[DFT (PBE)] PbSrSn2O6 (space group No. 123): calculated electronic band gap = 1.2 eV
[DFT (PBE)] LaBiAl2O6 (space group No. 121): calculated electronic band gap = 2.4 eV
[r2SCAN+rVV10] CsBiF6 (space group R-3), -1% biaxial strain in the (0001) plane: calculated electronic band gap = 3.4 eV
[DFT (PBE)] GeSi9 (space group No. 8), under uniaxial strain of +1% in the [010] direction: calculated electronic band gap = 0.5 eV
[rev-vdW-DF2] cadmium(II) chloride (CdCl2) (space group No. 166), under uniaxial strain of +1.5% in the [1-100] direction: calculated electronic band gap = 3.2 eV [experiment: unstrained CdCl2 (R-3m): band gap 6.4 eV (single crystal, near-normal-incidence reflectance)]
[WC] YInN2 (space group No. 166): calculated electronic band gap = 1.0 eV
[DFT (PBE)] KMnS2 (space group No. 15): calculated electronic band gap = 0.2 eV
[RPBE] Al3P2As (space group No. 21): calculated electronic band gap = 1.4 eV
[HSE06 hybrid DFT] LaLuO3 (space group P3m1): calculated electronic band gap = 5.8 eV [experiment: LaLuO3 (Pnma): optical gap 5.6 eV (at an unstated temperature, on a single crystal)]
[DFT (PBEsol)] Ba2ZrTiO6 (space group P4/mmm): calculated electronic band gap = 2.2 eV [experiment: Ba2ZrTiO6 (alloy, Pm-3m): band gap 3.3 eV (diffuse reflectance)]
[HSE06@PBE] SnGe3O8 (space group No. 65), uniaxial [010] strain of +2.4%, laterally clamped: calculated electronic band gap = 2.8 eV
[HSE06@PBE] ZnIn2O4 (space group Pnma), +2.4% uniaxial strain along [100] (remark: doubtful: the k-points may have missed a band edge, or a crossing of bands): calculated electronic band gap = 2.1 eV
[HSE06 hybrid DFT] lacunar spinel Mo4AlS8 (space group No. 216), pressure: 1.5 GPa: calculated electronic band gap = 0.0 eV
[TASK] Mg4SeTe3 (space group No. 156), +0.5% isotropic strain within the (0001) plane: calculated electronic band gap = 4.3 eV
[DFT-LDA] AgI (space group Fm-3m): calculated electronic band gap = 0.3 eV [experiment: AgI (wurtzite, P63mc): band gap 2.8 eV (300 K)]
[DFT-LDA] SiGeF8 (space group No. 12) (remark: doubtful: it relaxed to a cell whose proportions differ from the given one's by over 8%): calculated electronic band gap = 4.5 eV
[DFT (PBE)] lutetium trifluoride (LuF3) (space group No. 164), under uniaxial strain of -2.4% in the [0001] direction (remark: doubtful): calculated electronic band gap = 7.5 eV
[TPSS] PtNiSi2 (space group No. 4): calculated electronic band gap = 0.0 eV
[r2SCAN meta-GGA] h-BN-type magnesia: calculated electronic band gap = 4.1 eV [experiment: MgO (rock-salt, Fm-3m): band gap 7.8 eV (approximate)]
[PW91] Mg3P2 (space group Pn-3m): calculated electronic band gap = 1.0 eV [experiment: Mg3P2 (Ia-3): band gap 1.6 eV (approximate value)]
[DFT (PBEsol)] Y3MnB7 (space group No. 63): calculated electronic band gap = 0.0 eV
[GW (G0W0@LDA)] calcium titanium oxide (CaTiO3) (space group No. 160), in the unit cell of SrTiO3: calculated electronic band gap = 4.2 eV [experiment: unstrained CaTiO3 (orthorhombic, Pnma): band gap 3.6 eV]
[DFT (PBEsol)] GeSiO4 (space group No. 4), pressure: 3 GPa: calculated electronic band gap = 4.1 eV
[PBE0@PBE] Cd3S2Se (space group No. 156): calculated electronic band gap = 2.2 eV